{"compound": "Ni6GeSi5", "space_group": "Pmm2", "method": "PET-OMat-S (machine-learned potential)", "remark": "doubtful: it relaxed to a cell whose proportions differ from the given one's by over 8%", "compression modulus [GPa]": 168}
{"compound": "rhombohedral Pb3CdS4", "space_group": "R-3m", "method": "PET-MAD-S 1.6 (machine-learned potential)", "compression modulus [GPa]": 61}
{"compound": "cubic Na2CdGe", "space_group": "F-43m", "system": "cell parameters taken from Na2CdPb", "method": "DFT (LDA)", "compression modulus [GPa]": 20}
{"compound": "monoclinic Hf3Zr4N7", "space_group": "C2/m", "method": "PET-OMat-S (machine-learned potential)", "compression modulus [GPa]": 243}
{"compound": "orthorhombic W2SO9", "space_group": "Cmmm", "method": "SevenNet-0 (machine-learned potential)", "compression modulus [GPa]": 175}
{"compound": "trigonal Hg4S2SeTe", "space_group": "P3m1", "method": "MACE-MPA-0 (machine-learned potential)", "compression modulus [GPa]": 40}
{"compound": "rhombohedral PbLi6Sc", "space_group": "R-3m", "method": "PET-OMat-S (machine-learned potential)", "compression modulus [GPa]": 23}
{"compound": "cubic BaPbNb2O6", "space_group": "Fm-3m", "method": "MACE-MPA-0 (machine-learned potential)", "compression modulus [GPa]": 167}
{"compound": "orthorhombic W3Nb3PtAg", "space_group": "Pmmm", "system": "cell parameters taken from W3Mo3PtAg", "method": "DFT-r2SCAN", "compression modulus [GPa]": 297}
{"compound": "antiperovskite La3AlC", "method": "DFT-PBE", "compression modulus [GPa]": 57}
{"compound": "Sn3Si7", "space_group": "I-4m2", "method": "PET-OMAD-S (machine-learned potential)", "compression modulus [GPa]": 69}
{"compound": "TaW2Mo3", "space_group": "Pm", "method": "EAM (force field)", "compression modulus [GPa]": 271}
{"compound": "trigonal In4ClI3", "space_group": "P3m1", "method": "DFT (LDA)", "compression modulus [GPa]": 20}
{"compound": "tetragonal GaInN2", "space_group": "P4/mmm", "system": "cell parameters taken from ScInN2", "method": "PET-OMat-S (machine-learned potential)", "compression modulus [GPa]": 130}
{"compound": "hexagonal VN", "space_group": "P63/mmc", "experiment": "VN (Fm-3m): bulk modulus 267.7 GPa (film, from elastic constants measured by line-focus acoustic microscopy)", "method": "DFT-r2SCAN", "compression modulus [GPa]": 342}
{"compound": "trigonal SiGe", "space_group": "P3m1", "method": "SevenNet-l3i5 (machine-learned potential)", "compression modulus [GPa]": 79}
{"compound": "monoclinic Mg4SnSiO8", "space_group": "C2/m", "method": "DFT-PBE", "compression modulus [GPa]": 144}
{"compound": "orthorhombic Hg6SeSTe4", "space_group": "C222", "method": "Stillinger-Weber (force field)", "compression modulus [GPa]": 47}
{"compound": "Al4PAs3", "space_group": "Pc", "method": "MACE-MPA-0 (machine-learned potential)", "compression modulus [GPa]": 88}
{"compound": "TiCuAl2", "space_group": "P4/mmm", "system": "on the lattice of CoCuAl2", "method": "SevenNet-0 (machine-learned potential)", "remark": "doubtful: it relaxed to a cell whose proportions differ from the given one's by over 8%", "compression modulus [GPa]": 229}
{"compound": "cubic Cd3ZnSe4", "space_group": "P-43m", "method": "CHGNet 0.3.0 (machine-learned potential)", "compression modulus [GPa]": 47}
{"compound": "monoclinic Ta3NiSi4", "space_group": "Pm", "method": "MACE-MPA-0 (machine-learned potential)", "compression modulus [GPa]": 201}
{"compound": "monoclinic TaWMo2", "space_group": "P2/m", "method": "RPBE", "compression modulus [GPa]": 253}
{"compound": "trigonal Al3P2As", "space_group": "P3m1", "method": "GFN1-xTB (tight binding)", "compression modulus [GPa]": 69}